Computed values

## Al2InGa3N6 (C2/m)
DFT-PBE results
atomic volume: 9.9 Å^3/atom

## MnCoS2 (P-3m1)
DFT-PBEsol results
atomic volume: 12.4 Å^3/atom

## orthorhombic platinum monogermanide
SevenNet-l3i5 (machine-learned potential) results
atomic volume: 16.9 Å^3/atom
measured: volume = 16.14 Å³/atom (diffraction)

## RbCd4As3 (R-3m)
SevenNet-l3i5 (machine-learned potential) results
atomic volume: 28.4 Å^3/atom
measured: volume = 26.70 Å³/atom (200 K, diffraction)

## YScAl2N4 (Pmmm)
DFT (LDA) results
atomic volume: 10.7 Å^3/atom

## HfZnO3 (R32)
DFT-PBE results
atomic volume: 12.0 Å^3/atom

## yttrium orthoaluminate (R-3c)
DFT-PBE results
atomic volume: 10.4 Å^3/atom
measured: YAlO3 (P63/mmc): volume = 12.34 Å³/atom (diffraction)

## CuAlHfTiO6 (R3)
DFT-PBE results
atomic volume: 10.6 Å^3/atom